DFT results

HSE12 gives BaSrSi (F-43m) a theoretical minimum vertical band gap of 0.741 eV.
r²SCAN predicts that Al₅As₂Sb₃ (I-4m2) has a frequency of the lowest Γ-point optical mode (negative values denote imaginary frequencies) of 57.61 cm⁻¹, a directionally averaged lattice thermal conductivity κ_L at room temperature of 38.98 W m-1 K-1, a lattice thermal conductivity perpendicular to the c axis at room temperature of 45.37 W m-1 K-1 and a κ_l,avg (300 K, no isotope scattering) of 40.00 W m-1 K-1.
LDA (VWN) gives MnTe₂ (P-3m1) a theoretical bandgap energy of 0.00 eV.
PBEsol+SOC gives Hf₂OS (P6₃/mmc) a DOS within ~0.2 eV of E_F of 0.363 states/eV per atom.
PET-MAD-S 1.6 (machine-learned potential) gives Sn2Ge3 (R-3m) a directionally averaged lattice thermal conductivity κ_L at room temperature of 10.52 W m-1 K-1, a lattice thermal conductivity perpendicular to the c axis at room temperature of 12.46 W m-1 K-1, a c-axis lattice thermal conductivity at room temperature of 6.626 W m-1 K-1 and a κ_l,avg (300 K, no isotope scattering) of 11.20 W m-1 K-1.
LDA gives O₅Ta₂ (C2/m) (at 3 GPa) an atomic volume of 13.0 Å³/atom. Measurements on O5Ta2 (Pmmm) at ambient pressure find a volume of 12.73 Å³/atom (diffraction).
MACE-MPA-0+D3(BJ) (machine-learned potential) predicts that BeHgZn3S3Te2 (Cm) has a G_VRH of 22.87 GPa, a Young's modulus E in the Hill approximation of 60.98 GPa, a Poisson's ratio ν_H in the Hill approximation of 0.333, a longitudinal wave speed c_L in a polycrystal of 4.033 km/s, a S-wave velocity of the polycrystalline material of 2.017 km/s and a Θ_D (elastic) of 239.1 K.
PBEsol gives AgSe₃Ta (Cmcm) (remark: without LO-TO splitting) an ω_max(Γ) of 247 cm⁻¹.
MACE-MPA-0 (machine-learned potential) gives Ba4SrAu2S7O (Cm) a bulk modulus B of 37 GPa.
PBEsol gives IrRbS₂ (R-3m) a static k value of 11.3.
PBEsol gives AlCoCu (I4mm) (uniaxial strain ∥ [110]: -1.2%) a DOS within ~0.2 eV of E_F of 0.518 states/eV per atom, an average band velocity magnitude at E_F of 3.656 10⁵ m/s, a direction-averaged ω_p of 4.456 eV, a ⟨ρλ⟩ (orientational average) of 11.53 10⁻¹⁶ Ω m², an energy difference ΔE with respect to the unstrained lattice of 1.023 meV per atom and a uniaxial stress (tension positive) of -2.374 GPa.
N12-SX gives Hf₂Se₃Te₃Ti (P3m1) (at 0.5 GPa) a DOS within ~0.2 eV of E_F of 0.155 states/eV per atom.
TPSS gives LaSTe₃Tl₂Y (Pm) (remark: doubtful: it includes the strain energy of another functional's geometry) an enthalpy of formation of -1.22 eV/atom.
MACE-MPA-0 (machine-learned potential) gives AsTi (P-6m2) (-2% biaxial strain parallel to (0001)) an energy difference ΔE with respect to the unstrained lattice of 4.488 meV per atom and an average in-plane stress (σ_xx + σ_yy)/2 (tensile > 0) of -2.125 GPa.
HSE06 gives BrFr₂I₃Tl₂ (Pm) a min. Tl–1NN distance of 3.503 angstrom and a longest Tl–neighbour distance in the first coordination sphere of 3.675 angstrom.
PBEsol gives ZrCoGe2Si2 (R3m) (on the lattice of TiCoGe2Si2) an electrical resistivity at 300 K of 18.3 uOhm cm.